First-principles data

At the r2SCAN+rVV10 level, Hf1 In1 Po1 [No. 11] shows a formation energy from the elements of -0.37 eV/atom. According to hybrid DFT (HSE06), Fe3CrC2O4F12 [Cm] has a calculated Eg of 3.79 eV. According to DFT (r2SCAN), Ag2 Fe1 O4 [No. 70] has a formation energy from the elements of -0.63 eV/atom. According to r2SCAN+rVV10, Bi3O4 [P-1] has a volumetric mass density of 9.31 g/cm^3, an E_compound − E_competing phases of 33 meV per atom and a cohesive energy of 3.97 eV/atom. According to r2SCAN+rVV10, the (110) beta-NaAlO2 surface (remark: may be polar) has a surface formation energy of 1.66 J/m². At the r2SCAN+U level, O4 Sr1 Ti3 [No. 63] shows a mean atomic volume of 12.4 A^3/atom. According to hybrid DFT (HSE06), Ge1 Li5 Mg3 N5 [No. 1] has a calculated lowest direct bandgap of 3.52 eV. At the DFT (r2SCAN) level, Au3 Mn2 Si1 [No. 227] shows a volumetric mass density of 12.85 g/cm^3, an E_compound − E_competing phases of 208 meV per atom, a cohesive energy of 3.64 eV/atom and a DOS at the Fermi level of 0.43 per eV per atom. According to DFT (r2SCAN), B2 Li3 Ni1 Pd12 [No. 8] has a maximum local moment m_max of 1.27 μB, a spontaneous magnetization of 0.07 T, an absolute DOS spin polarization at EF of 25 % and an energy advantage of parallel spin alignment over the best alternative arrangement of 14 meV per magnetic atom. At the r2SCAN+rVV10 level, Fr3 Pb1 Pt2 Ra1 Sb3 [No. 6] shows a volumetric mass density of 7.92 g/cm^3 and an E_compound − E_competing phases of 45 meV per atom. At the DFT (r2SCAN) level, the (101) Mg1 Ni1 Pd2 surface [No. 123] shows a surface formation energy of 1.62 J/m². At the r2SCAN+U level, PdTiO2 [Pm] shows a volumetric mass density of 6.29 g/cm^3, an E_compound − E_competing phases of 119 meV per atom and a DOS at the Fermi level of 0.43 per eV per atom. According to r2SCAN+U, Cu1 Li2 O2 [No. 71] has a maximum local moment m_max of 0.66 μB, a spontaneous magnetization of 0.00 T and an energy advantage of parallel spin alignment over the best alternative arrangement of -3 meV per magnetic atom. In experiments on it, the ordered moment is 0.96 μB (for Cu, with the whole moment ascribed to copper, at 1.5 K, by neutron diffraction, on a powder) and the saturation moment per atom is 0.198 μB (single crystal, in a saturating field, 1.45 K, pulsed-field magnetization to 60 T). According to hybrid DFT (HSE06), Ac1 Ba1 Ge3 [No. 69] has a volumetric mass density of 6.20 g/cm^3 and an E_compound − E_competing phases of -26 meV per atom. According to DFT (r2SCAN), Ni2 Pd4 Te1 [No. 139] has a volumetric mass density of 10.37 g/cm^3 and a cohesive energy of 4.08 eV/atom. According to DFT-PBEsol, Co2 In1 Li1 Rh4 Sn2 Ti2 [No. 139] has a formation energy from the elements of -0.54 eV/atom.